Computed values

Formula, Symmetry, Case, Functional, Remark, Result, experiment
BiBrCa4Te2, "I4/mmm, tetragonal", at 1 GPa, HSE06, -, lattice constant a 6.293 Å; lattice constant c 12.74 Å; density 4.636 g/cm³; mean distance to the nearest neighbour 3.124 Å; shortest distance from Br to its first shell of neighbours 3.146 Å; longest distance from Br to its first shell of neighbours 3.284 Å, -
GaO8V3, "Cm, monoclinic", -1.2% uniaxial strain along [010], r²SCAN, -, lattice constant a 12.00 Å; lattice constant b 3.625 Å; lattice constant c 6.444 Å; density 4.343 g/cm³; mean distance to the nearest neighbour 1.778 Å; shortest distance from O to its first shell of neighbours 1.651 Å, -
W3MoS3Se5, P3m1, -1% biaxial strain in the (0001) plane, r²SCAN+D3(BJ), -, lattice constant a 3.214 Å; lattice constant c 25.74 Å; density 8.207 g/cm³; mean distance to the nearest neighbour 2.460 Å; shortest distance from Se to its first shell of neighbours 2.507 Å; longest distance from Se to its first shell of neighbours 2.519 Å, -
Al4RhSi2Sr, "P4/mmm, tetragonal", -, r²SCAN, -, lattice constant a 4.202 Å; lattice constant c 8.318 Å; density 4.010 g/cm³; mean distance to the nearest neighbour 2.571 Å, -
Ag8Pd, "I4/mmm, tetragonal", -, r²SCAN, "doubtful: the k-mesh, or the interpolation on it, may be too coarse", lattice constant a 8.683 Å; lattice constant c 4.049 Å, -
ordered Ge0.25Si0.75, "Pmmn, orthorhombic", -, r²SCAN, -, lattice constant a 3.888 Å; lattice constant b 7.775 Å; lattice constant c 5.485 Å; density 3.142 g/cm³; mean distance to the nearest neighbour 2.363 Å, -
BrClH2Na4O2, "Pm, monoclinic", -1% uniaxial strain along [010], HSE06, -, lattice constant a 6.263 Å; lattice constant b 3.662 Å; lattice constant c 7.424 Å; density 2.468 g/cm³; mean distance to the nearest neighbour 1.872 Å; shortest distance from O to its first shell of neighbours 0.961 Å, -
AlB2InP4, "Pmm2, orthorhombic", -, HSE06, -, lattice constant a 3.526 Å; lattice constant b 7.059 Å; lattice constant c 5.373 Å; density 3.568 g/cm³; mean distance to the nearest neighbour 2.141 Å; shortest distance from B to its first shell of neighbours 2.047 Å, -
O6Se2Sn, "P21/c, monoclinic", +2.4% biaxial strain in the (100) plane, HSE06, -, lattice constant a 4.874 Å; lattice constant b 8.785 Å; lattice constant c 7.367 Å; density 4.341 g/cm³; mean distance to the nearest neighbour 1.733 Å; shortest distance from O to its first shell of neighbours 1.688 Å, "O6Se2Sn (P21/c): a = 4.784, b = 8.529, c = 6.943 Å (single crystal, single-crystal X-ray diffraction, on the paper's own axes); unstrained O6Se2Sn (β, monoclinic, P21/c): density = 4.68 g/cm³ (single crystal, calculated from X-ray cell)"
BaO6Sb2, "P4/mmm, tetragonal", -2% biaxial strain in the (001) plane, r²SCAN, -, lattice constant a 3.869 Å; lattice constant c 8.197 Å; density 6.455 g/cm³; mean distance to the nearest neighbour 2.046 Å; shortest distance from Sb to its first shell of neighbours 1.891 Å; longest distance from Sb to its first shell of neighbours 2.207 Å, -
SnSi2, I-4m2, at 4 GPa, r²SCAN, -, lattice constant a 4.039 Å; lattice constant c 17.24 Å; density 4.130 g/cm³; mean distance to the nearest neighbour 2.452 Å; shortest distance from Si to its first shell of neighbours 2.377 Å; longest distance from Si to its first shell of neighbours 2.538 Å, -
CuAu-ordered In0.5Ga0.5P, -, -0.5% uniaxial strain along [001], r²SCAN, -, lattice constant a 4.008 Å; lattice constant c 5.685 Å; density 4.482 g/cm³; mean distance to the nearest neighbour 2.424 Å; shortest distance from Ga to its first shell of neighbours 2.389 Å; longest distance from Ga to its first shell of neighbours 2.389 Å, -
AgBeO4V, "I-4, tetragonal", -, r²SCAN, -, lattice constant a 4.878 Å; lattice constant c 7.584 Å; density 4.267 g/cm³; mean distance to the nearest neighbour 1.743 Å, -
hexagonal La2O3, "P-3m1, trigonal", -, r²SCAN, -, lattice constant a 3.931 Å; lattice constant c 6.120 Å; density 6.606 g/cm³; mean distance to the nearest neighbour 2.435 Å; shortest distance from O to its first shell of neighbours 2.363 Å; longest distance from O to its first shell of neighbours 2.724 Å, "a = 3.94, c = 6.13 Å (hexagonal), density = 6.51 g/cm³ (theoretical full density)"
W2SnS5Te, Cm, -, r²SCAN+rVV10, -, lattice constant a 17.28 Å; lattice constant b 3.341 Å; lattice constant c 7.171 Å; density 6.571 g/cm³; mean distance to the nearest neighbour 2.470 Å; β of the conventional cell 109.0 °, -
SrCO3, Ama2, -, HSE06, -, lattice constant a 8.900 Å; lattice constant b 6.841 Å; lattice constant c 4.748 Å; density 3.392 g/cm³; mean distance to the nearest neighbour 1.527 Å, "SrCO3 (strontianite, Pnma): density = 3.7 g/cm³ (298 K)"